{"formula": "rhombohedral Ti2VTa2C5", "sg": "#166", "case": "+0.75% isotropic strain within the (0001) plane", "xc": "DFT (r2SCAN)", "energy difference ΔE with respect to the unstrained lattice [meV atom⁻¹]": 2.298, "average in-plane stress (tensile positive) [GPa]": 4.676}
{"formula": "sphalerite zinc telluride", "xc": "DFT (PBE)", "volume [A^3/atom]": 29.5, "lab value": "volume = 28.08 Å³/atom (diffraction)"}
{"formula": "rhombohedral ScCdInO4", "sg": "#160", "xc": "DFT (LDA)", "volume [A^3/atom]": 13.3}
{"formula": "trigonal VSSe", "sg": "#156", "xc": "PBE+D3(BJ)", "D(E) averaged from about 0.4 eV below to about 0.4 eV above EF [states/eV per atom]": 0.543, "spin polarization near the Fermi level [%]": -17.09, "largest single-site spin moment (m_max) [μB]": 0.724}
{"formula": "monoclinic Pt2AuAg", "sg": "#10", "xc": "DFT (PBEsol)", "ΔHf [eV per atom]": -0.03}
{"formula": "hexagonal MoSTe", "sg": "#186", "xc": "GW (G0W0 from PBE)", "calculated energy band gap [eV]": 0.66}
{"formula": "Ga6Te3Se2S", "case": "freestanding sheet, +3% in-plane biaxial strain", "xc": "HSE06@PBE", "remark": "doubtful", "ionisation energy [eV]": 5.99}
{"formula": "InGa4YN6", "sg": "P3m1", "case": "-1% biaxial strain in the (0001) plane", "xc": "GLLB-SC", "average electron effective mass [m_e]": 0.19}
{"formula": "cubic SnGe", "sg": "#216", "xc": "DFT (LDA)", "volume [A^3/atom]": 27.2}
{"formula": "Zr3N2O3", "sg": "Cmc21", "case": "-2.25% biaxial strain in the (001) plane", "xc": "DFT (r2SCAN)", "remark": "doubtful", "average electron effective mass [m_e]": 1.13}
{"formula": "tetragonal LiVF4", "sg": "#109", "case": "+3.6% isotropic strain within the (100) plane", "xc": "DFT (PBEsol)", "unit-cell parameter c [Å]": 6.288, "density ρ [g cm⁻³]": 3.277, "mean NN distance [Å]": 1.925, "shortest F–X distance (X in the first shell) [Å]": 1.889, "longest center-to-vertex distance in the F coordination polyhedron [Å]": 2.430, "out-of-plane strain normal to (100) [%]": -1.629}
{"formula": "orthorhombic Ba3ZrTi2O9", "sg": "#25", "xc": "rigid-ion Morse (force field)", "remark": "doubtful", "volume [A^3/atom]": 13.5}
{"formula": "rhombohedral InGa4AsSb4", "sg": "#160", "case": "+0.5% isotropic strain within the (11-20) plane", "xc": "DFT (PBE)", "a-axis lattice constant [Å]": 4.405, "unit-cell parameter c [Å]": 54.18, "density ρ [g cm⁻³]": 5.250, "mean NN distance [Å]": 2.660, "shortest Ga–X distance (X in the first shell) [Å]": 2.506, "longest center-to-vertex distance in the Ga coordination polyhedron [Å]": 2.704}
{"formula": "hexagonal YScO3 (yttrium scandate)", "sg": "#194", "case": "under uniaxial strain of +1.6% in the [1-100] direction, other dimensions fixed", "xc": "DFT (PBE)", "average electron effective mass [m_e]": 0.95}
{"formula": "monoclinic HfSiC2", "sg": "#8", "case": "[010]–[100] shear strain: +6.75%", "xc": "DFT (PBE)", "calculated Eg (direct) [eV]": 0.780}
{"formula": "orthorhombic Co2PbSb", "sg": "#38", "xc": "DFT (PBE)", "ΔHf [eV per atom]": 0.23}
{"formula": "tetragonal Pb2ZrTiO6 (PZT 50/50)", "sg": "#99", "case": "+2.4% equibiaxial strain in (001), other strain components zero", "xc": "DFT (PBEsol)", "remark": "doubtful", "average electron effective mass [m_e]": 0.89}
{"formula": "monoclinic Ga2Al2N3As", "sg": "#6", "case": "+1% [100] uniaxial strain", "xc": "DFT (PBEsol)", "a-axis lattice constant [Å]": 5.533, "length of lattice vector b [Å]": 3.331, "unit-cell parameter c [Å]": 5.833, "density ρ [g cm⁻³]": 4.794, "mean NN distance [Å]": 1.985, "shortest Al–X distance (X in the first shell) [Å]": 1.849}
{"formula": "tetragonal GeSi3", "sg": "#115", "case": "+2% equibiaxial strain in (100), other strain components zero", "xc": "DFT (PBEsol)", "frequency of the lowest Γ-point optical mode (negative values denote imaginary frequencies) [cm-1]": 123.4}
{"formula": "hexagonal TaMo2CN2", "sg": "#187", "xc": "DFT (PBEsol)", "D(E) averaged from about 0.2 eV below to about 0.2 eV above EF [states/eV per atom]": 0.305, "GH [GPa]": 245.6, "Young's modulus E in the Hill approximation [GPa]": 604.0, "C11 [GPa]": 681.9, "C12 [GPa]": 195.7, "C13 [GPa]": 187.1}
{"formula": "orthorhombic Zr4CN3", "sg": "#65", "xc": "DFT (LDA)", "D(E) averaged from about 0.2 eV below to about 0.2 eV above EF [states/eV per atom]": 0.290}
{"formula": "orthorhombic La2ScNb", "sg": "#25", "xc": "MACE-MPA-0 (machine-learned potential)", "remark": "doubtful: it relaxed to a cell whose proportions differ from the given one's by over 8%", "ΔHf [eV per atom]": 0.34}
{"formula": "orthorhombic AgPt2ScO4", "sg": "#71", "xc": "MACE-MPA-0 (machine-learned potential)", "remark": "doubtful: it relaxed to a cell whose proportions differ from the given one's by over 8%; without LO-TO splitting", "top zone-centre optical mode [cm-1]": 655}
{"formula": "tetragonal Cs2AgGaCl6", "sg": "#123", "case": "at a pressure of 3 GPa", "xc": "PET-OMat-S (machine-learned potential)", "volume [A^3/atom]": 26.2}